DFT results

We ran r²SCAN on the nickel chromium sulfide NiCrS₂ [P3̄m1] and found that its formation energy per atom is -0.72 eV per atom.
When NdVO4 [I41/amd] is calculated with r²SCANh, the atomic volume is 14.4 Å³ per atom. In experiments on it, the volume is 14.39 Å³/atom (diffraction).
We ran PBEsol+DMFT at 600 K with a fixed double counting, paramagnetic on LaNi₃ intermetallic [R3̄m] (double counting: fixed, kelvin: 600) and found that its paramagnetic DMFT band gap is 0.0 eV, its DMFT mass enhancement 1/Z is 1.6, its DMFT electronic specific heat coefficient per formula unit is 17.7 mJ/(mol K²), its maximum persistent local moment μ_loc (one Cartesian component, paramagnetic DMFT) is 0.1 Bohr magnetons and its largest instantaneous local magnetic moment along one axis from DMFT is 1.02 Bohr magnetons.
When KAl(OH)₄ [I4₁/a] is calculated with r²SCAN, the density is 2.00 g/cm^3 and the cohesion energy is 4.29 eV per atom.
When Ba15Ni2P2 [Immm] is calculated with r²SCAN, the atomic volume is 55.0 Å³ per atom.
When the rubidium titanium selenide RbTiSe₂ [R3̄m] is calculated with r²SCAN, the atomic volume is 25.4 Å³ per atom.
When Sc2VWC4 [P-6m2] is calculated with r²SCAN, the formation energy per atom is -0.58 eV per atom.
When the sodium chromium oxide Na₂CrO₄ [I4̄2d] is calculated with r²SCAN, the density is 2.54 g/cm^3, the energy relative to competing phases is 24 meV per atom and the cohesion energy is 4.47 eV per atom. When Na2CrO4 (Cmcm) is measured, the density is 2.723 g/cm³ (given as specific gravity) and the cohesive energy is 2950.1 kJ/mol, or 4.368 eV per atom (enthalpy of atomisation at 298.15 K).
We ran r²SCAN+U+rVV10 on Sr4ZnCrO4(CO3)2 [C2] and found that its total magnetic moment per atom is 0.00 μB/atom.
When YMn₄In intermetallic [F4̄3m] is calculated with r²SCAN, the density is 6.39 g/cm^3, the cohesion energy is 3.35 eV per atom and the total DOS at the Fermi energy is 0.475 per eV per atom.
When the cesium rubidium gold germanide Cs₂RbAuGe₄ [Pmmn] is calculated with r²SCAN+rVV10, the atomic volume is 34.7 Å³ per atom.
We ran r²SCAN+U on Li4Fe3RuO8 [Pm] and found that its maximum local moment m_max is 3.94 Bohr magnetons, its μ_0M_s is 0.00 T and its energy of the lowest non-ferromagnetic order relative to the ferromagnetic state is -4 meV per magnetic atom.
We ran r²SCAN on Zr2NiAl3 [R-3m] and found that its total magnetic moment per atom is 0.00 μB/atom.
We ran r²SCAN on LaZn₂ intermetallic [P6/mmm] and found that its modulus of elasticity in shear is 17 GPa and its modulus of elasticity in tension is 47 GPa.
We ran r²SCAN on BaLaHg₄ intermetallic [P6/mmm] and found that its modulus of elasticity in shear is 13 GPa and its modulus of elasticity in tension is 36 GPa.
We ran a calculation of masses (PBEsol's bands fitted to HSE06's, without spin-orbit coupling) on CaB2C2 [I4/mcm] (carriers: electrons) and found that its HSE06 minimum direct CB1–CB2 splitting near the CBM is 3.00 eV.
We ran r²SCAN+rVV10 on ScIBr [P2₁/m] and found that its density is 4.49 g/cm^3, its energy relative to competing phases is 1 meV per atom and its cohesion energy is 3.92 eV per atom.
When MoNi4Be5 [P4/mmm] is calculated with r²SCAN, the formation energy per atom is -0.36 eV per atom.
We ran PBE on the potassium iron oxide K₃FeO₄ [I4̄2m] and found that its density is 2.38 g/cm^3, its energy relative to competing phases is 21 meV per atom and its cohesion energy is 3.91 eV per atom.
When BOCl [Pca21] (no spin) is calculated with r²SCAN+rVV10, the formation energy per atom is -1.87 eV per atom.
When Cu₂SiO₄ [I4₁/a] is calculated with BEEF-vdW, the calculated energy band gap is 0.44 eV.
When the potassium thallium gold telluride KTl₂Au₃Te₃ [R3̄c] is calculated with r²SCAN, the density is 8.52 g/cm^3, the energy relative to competing phases is 11 meV per atom, the cohesion energy is 2.87 eV per atom and the total DOS at the Fermi energy is 0.02 per eV per atom.
When the silver manganese sulfide Ag₂MnS₂ [Cc] is calculated with r²SCANh, the atomic volume is 22.4 Å³ per atom.
We ran r²SCAN+rVV10 on the lead sulfide Pb₂S₃ [Pnma] and found that its formation energy per atom is -0.35 eV per atom.